With HSEsol, we obtain for a (100)-oriented surface of tetragonal IrRhCo2 (space group I-4m2, No. 119) (film thickness 3.6 Å) an electronic density of states near the Fermi level (within about 0.2 eV) of 0.446 states/eV per atom, a DOS spin polarization near EF of -50.22 % and a largest atomic spin magnetic moment of 2.277 μB.
Calculations on Cd substituting for Tl in TlGeVCl6 (space group P312) (16.7% Cd) with DFT (PBEsol) yield a lattice parameter a of 6.561 Å, a unit-cell parameter c of 6.385 Å, a doped-site bond distance d_avg, averaged over the 6 nearest neighbours of 2.741 Å and a volumetric strain based on volume per atom of -4.563 %.
With DFT-LDA, we obtain for a (010)-oriented surface of monoclinic Ti5V3C2N2 (space group Cm, No. 8) (film thickness 10.2 Å) (remark: doubtful: differences from other cells or methods may come from unequal k-meshes, smearings or other settings) a largest atomic spin magnetic moment of 1.482 μB.
Calculations on a (11-20)-oriented surface of trigonal MgZn3Te4 (space group P3m1, No. 156) (film thickness 6.5 Å) with r2SCAN meta-GGA yield an ionization potential of 5.78 eV.
With N12, we obtain for tetragonal Hf2MnAu9 (space group P4/mmm, No. 123) an electronic density of states near the Fermi level (within about 0.4 eV) of 0.924 states/eV per atom, a DOS spin polarization near EF of -22.70 % and a largest atomic spin magnetic moment of 3.957 μB.
With HSE06 hybrid DFT, we obtain for orthorhombic CZGSe (space group Fmm2, No. 42) a theoretical band gap of 0.86 eV. Measurements on Cu2ZnGeSe4 (phase not stated) find a band gap of 1.63 eV (direct).
With r2SCAN meta-GGA, we obtain for the (11-20) surface of MgZr3 (space group R-3m) (12.7 Å film) an electronic density of states near the Fermi level (within about 0.2 eV) of 1.106 states/eV per atom.
With optB88-vdW, we obtain for a neutral Ga-on-Ir antisite (site 1 of 2) in tetragonal Sc5Ir4Ga (space group P4/mmm, No. 123) (pure-element reservoirs, 40-atom supercell) (remark: doubtful: it includes the strain energy of another functional's geometry) an E_f of 1.08 eV.
With PBEsol+DMFT, we obtain for orthorhombic TiTaRu2 (space group Cmmm, No. 65) a largest long-lived d-shell local moment in the paramagnetic state of 0.107 μB and a largest instantaneous d-shell magnetic moment of 1.565 μB.
With r2SCAN meta-GGA, we obtain for CdGeN2 (space group Pna21) a formation energy per atom of -0.10 eV atom⁻¹.
With PBEsol+SOC, we obtain for monoclinic wolframite-type copper(II) tungstate (space group P2/c, No. 13) (remark: not the ground state) a magnetic moment of 0.16 Bohr magnetons per atom.
Calculations on a Ga-on-Sn substitution (site 2 of 4) in triclinic Sn2GeSi2 (space group P1, No. 1) (1 in every 12 substituted) with PET-OMAD-S+D3(BJ) (machine-learned potential) yield a substitutional energy of -0.03 eV.
Calculations on a Pd-on-Ni substitution in tetragonal LaNiO2 (space group P4/mmm, No. 123) (1 in every 8 substituted) with HSE06 hybrid DFT yield an electronic density of states near the Fermi level (within about 0.4 eV) of 0.048 states/eV per atom, a M_tot per cell of 0.016 μB and a largest atomic spin magnetic moment of 1.048 μB.
With OFR2, we obtain for a N-on-C substitution in tetragonal Ti2CO (space group I41/amd, No. 141) (1 in every 8 substituted) (remark: doubtful: it includes the strain energy of another functional's geometry) a substitutional energy of -1.49 eV.
With PBEsol+U+SOC, we obtain for the (010) surface of EuH2 (space group Pnma) (5.4 Å film) a theoretical band gap of 1.06 eV. Experiment gives bulk EuH2 (Pnma) a band gap of 1.85 eV (optical absorption).
Calculations on tetragonal Ga5Al2PAs6 (space group I-4m2, No. 119) with r²SCAN+D3(BJ) yield a theoretical largest spacing between adjacent energy levels near the Fermi level of 1.395 eV and a theoretical highest occupied to lowest unoccupied eigenvalue gap of 1.395 eV.